Calculations on ordered Cd0.5Hg0.5Te (space group P4/mmm) (1 + 1 superlattice) with r2SCAN meta-GGA yield a D_calc of 8.346 g/cm3, a ⟨d_NN⟩ of 3.042 Å, a unit-cell parameter a of 4.301 Å, a c of 6.110 Å, an average distance between Cd and its 6 nearest neighbours of 3.046 Å and an average distance between Hg and its 6 nearest neighbours of 3.046 Å.

Calculations on CdSSe2 (space group C2/m) with r2SCAN meta-GGA yield a D_calc of 5.430 g/cm3, a ⟨d_NN⟩ of 2.572 Å, a unit-cell parameter a of 7.565 Å, a cell length b of 3.679 Å, a c of 7.603 Å and a conventional unit cell angle β of 119.1 °.

With r2SCAN meta-GGA, we obtain for Ag2Pt (space group P-3m1) a D_calc of 13.90 g/cm3, a ⟨d_NN⟩ of 2.820 Å, a unit-cell parameter a of 2.820 Å, a c of 7.124 Å and an average distance between Pt and its 12 nearest neighbours of 2.846 Å.

With r2SCAN meta-GGA, we obtain for Hf3Zr3Ge2N (space group P31m) (1 + 1 superlattice) a D_calc of 8.905 g/cm3, a ⟨d_NN⟩ of 2.400 Å, a unit-cell parameter a of 6.204 Å, a c of 5.417 Å, an average distance between Zr and its 3 nearest neighbours of 2.549 Å and an average distance between Hf and its 3 nearest neighbours of 2.511 Å.

Calculations on Sr2Au3Al4As (space group P-4m2) with r2SCAN meta-GGA yield a D_calc of 7.383 g/cm3, a ⟨d_NN⟩ of 2.751 Å, a unit-cell parameter a of 4.531 Å, a c of 10.40 Å and an average distance between Sr and its 18 nearest neighbours of 3.501 Å.

With DFT (PBEsol), we obtain for LiCuSiS3 (space group P1) (2 + 2 superlattice) a D_calc of 2.995 g/cm3, a ⟨d_NN⟩ of 2.187 Å, a unit-cell parameter a of 6.356 Å, a cell length b of 6.469 Å, a c of 12.38 Å and an average distance between Cu and its 4 nearest neighbours of 2.297 Å.

With r2SCAN meta-GGA, we obtain for Cu5Pt5InPb (space group Pmm2) (2 + 2 superlattice) a D_calc of 14.99 g/cm3, a ⟨d_NN⟩ of 2.601 Å, a unit-cell parameter a of 3.985 Å, a cell length b of 11.72 Å, a c of 7.664 Å and an average distance between Pt and its 12 nearest neighbours of 2.801 Å.

With HSE06 hybrid DFT, we obtain for Zn4TeSSe2 (space group P2221) (2 + 2 superlattice) a D_calc of 5.084 g/cm3, a ⟨d_NN⟩ of 2.451 Å, a unit-cell parameter a of 5.741 Å, a cell length b of 11.46 Å, a c of 5.750 Å and an average distance between S and its 4 nearest neighbours of 2.395 Å.

In the lab, PbZrO3 (Amm2) shows a = 4.134, b = 5.89, c = 5.897 Å (diffraction, on the paper's own axes). In the lab, PbZrO3 (Pbam) shows a density of 8.3 g/cm³. Calculations on PbZrO3 (space group Amm2) with r2SCAN meta-GGA yield a D_calc of 7.831 g/cm3, a ⟨d_NN⟩ of 2.101 Å, a unit-cell parameter a of 4.138 Å, a cell length b of 5.896 Å, a c of 6.022 Å and an average distance between Zr and its 6 nearest neighbours of 2.110 Å.

Calculations on VCoIrSi3 (space group R3m) (2 + 2 superlattice) with r2SCAN meta-GGA yield a D_calc of 7.552 g/cm3, a ⟨d_NN⟩ of 2.361 Å, a unit-cell parameter a of 3.865 Å, a c of 39.40 Å, an average distance between Co and its 8 nearest neighbours of 2.349 Å and an average distance between Ir and its 8 nearest neighbours of 2.454 Å.

Calculations on MoCr5AlGa (space group Pmm2) (1 + 1 superlattice) with r2SCAN meta-GGA yield a D_calc of 7.576 g/cm3, a ⟨d_NN⟩ of 2.347 Å, a unit-cell parameter a of 4.615 Å, a cell length b of 4.618 Å, a c of 4.655 Å and an average distance between Ga and its 12 nearest neighbours of 2.591 Å.

Calculations on V2Ni3Pd3 (space group Pmmm) (1 + 1 superlattice) with r2SCAN meta-GGA yield a D_calc of 9.724 g/cm3, a ⟨d_NN⟩ of 2.561 Å, a unit-cell parameter a of 3.633 Å, a cell length b of 3.712 Å, a c of 7.561 Å and an average distance between Ni and its 12 nearest neighbours of 2.607 Å.